Formula & Symmetry & Case & Theory & Remark & Result & observed \\
\hline
CrRh$_5$V$_2$ & Amm2 & Amm2 ordering, 50% unlike pairs & PET-OMat-S (machine-learned potential) & - & energy relative to the Amm2 order with 100% unlike pairs 31.63 meV/atom & - \\
C$_8$H$_{10}$ & Pbca & (100) biaxial strain, ε = -4.5% & HSE06+D3 & - & lattice constant a 6.238 Å; lattice constant b 15.81 Å; density 1.075 g/cm³; mean distance to the nearest neighbour 1.100 Å; shortest distance from C to its first shell of neighbours 1.066 Å; longest distance from C to its first shell of neighbours 1.202 Å & C8H10 (Pbca): a = 5.953, b = 16.743, c = 7.059 Å (150 K, diffraction, on the paper's own axes) \\
AgScSrTe$_3$ & P2$_1$/m & - & WC & - & formation energy -1.18 eV/atom & - \\
RuNi2Pt2Pd & P4/mmm & -1% biaxial strain in the (001) plane & GGA-PBEsol & - & strain normal to the (001) plane 1.263 % & - \\
In2AsSb & F-43m & - & PET-OMat-S (machine-learned potential) & - & volume 33.1 Å³/atom & - \\
Ni7PdIn4 & P-6m2 & - & GGA-PBEsol & - & formation energy -0.07 eV/atom & - \\
W2Ru5Cu & Amm2 & - & r²SCAN & - & bulk modulus 314 GPa & - \\
Au$_3$Ni$_5$ & I$\bar{4}$m2 & - & r²SCAN & - & magnetic moment 0.39 μB/atom & - \\
MnSiZn & P4/nmm & - & SevenNet-0 (machine-learned potential) & not the ground state & shear modulus (Hill average) 19.62 GPa; Young's modulus (Hill average) 55.11 GPa; elastic constant C11 117.9 GPa; elastic constant C12 59.71 GPa; elastic constant C13 91.97 GPa; elastic constant C33 204.1 GPa & - \\
C$_5$H$_{12}$Cl$_2$N$_4$OZn & P$\bar{1}$ & external pressure of 1.5 GPa & PET-OMat-S+D3(BJ) (machine-learned potential) & - & volume 9.4 Å³/atom & C5H12Cl2N4OZn (P-1) at ambient pressure: volume 11.14 Å³/atom (100 K, diffraction) \\
hexagonal close-packed Mg & - & (0001) biaxial strain, ε = +2% & r²SCAN & - & lattice constant a 3.235 Å; longest distance from Mg to its first shell of neighbours 3.235 Å & unstrained Mg (hex, P63/mmc): a = 3.21 Å \\
Nb6WSi & Pm-3 & - & SevenNet-0 (machine-learned potential) & - & bulk modulus 200 GPa & - \\
In$_2$NiPd$_9$ & P4/mmm & - & GGA-PBEsol & - & volume 14.9 Å³/atom & - \\
HfOY$_3$ & Pm$\bar{3}$m & - & SevenNet-l3i5 (machine-learned potential) & - & shear modulus (Hill average) 26.83 GPa; Young's modulus (Hill average) 73.12 GPa; elastic constant C11 115.5 GPa; elastic constant C12 75.29 GPa; elastic constant C44 32.53 GPa; Poisson's ratio (Hill average) 0.363 & - \\
AlNi$_2$Pt$_3$ & Cmmm & - & GGA-PBEsol & - & density of states within about 0.4 eV of the Fermi level 1.134 states/eV per atom; spin polarisation near the Fermi level -30.03 %; shear modulus (Hill average) 89.89 GPa; Young's modulus (Hill average) 239.2 GPa; largest spin moment on one atom 0.602 μB; Poisson's ratio (Hill average) 0.331 & - \\
CoIr$_6$Ru & P4/mmm & - & PET-OMat-S (machine-learned potential) & - & formation energy -0.01 eV/atom & - \\